Calculated properties

Heusler TiCo₂Ga, +3% biaxial strain in the (001) plane by r2SCAN meta-GGA → magnetization M 0.26 μB per atom [lab value: unstrained TiCo2Ga (Fm-3m): saturation moment per atom = 0.1875 μB]